Task: estimate the DFT-PBE result for CsRu2P2 (I4/mmm).
Answer: volume 23.3 Å³/atom

Task: estimate the DFT-r2SCAN result for K3Pb2F11 (I4/m).
Answer: volume 18.5 Å³/atom

Q: What does DFT-r2SCAN give for arsenious oxide (I-43d)?
A: The volume is 16.2 Å³/atom.
As measured, As2O3 (P21/c) has a volume of 15.41 Å³/atom (diffraction).

Q: What does DFT-r2SCAN give for Zn(OH)2 (P212121)?
A: The volume is 10.4 Å³/atom.
Experiment gives Zn(OH)2 (P212121) a volume of 10.72 Å³/atom (298 K, diffraction).

Task: estimate the DFT-PBEsol result for TbNi2B5C (Amm2).
Answer: volume 8.8 Å³/atom

Task: estimate the DFT-PBE result for ThP (Fm-3m).
Answer: volume 25.1 Å³/atom
In the lab, ThP (Fm-3m) shows a volume of 24.80 Å³/atom (diffraction).

Task: estimate the r2SCAN+rVV10 result for KZnP (P6_3/mmc).
Answer: volume 23.7 Å³/atom
As measured, KZnP (P63/mmc) has a volume of 24.48 Å³/atom (diffraction).

Q: What does DFT-r2SCAN give for SrBiO2I (Cmmm)?
A: The volume is 23.4 Å³/atom.
In experiments on SrBiO2I (Cmcm), the volume is 22.80 Å³/atom (diffraction).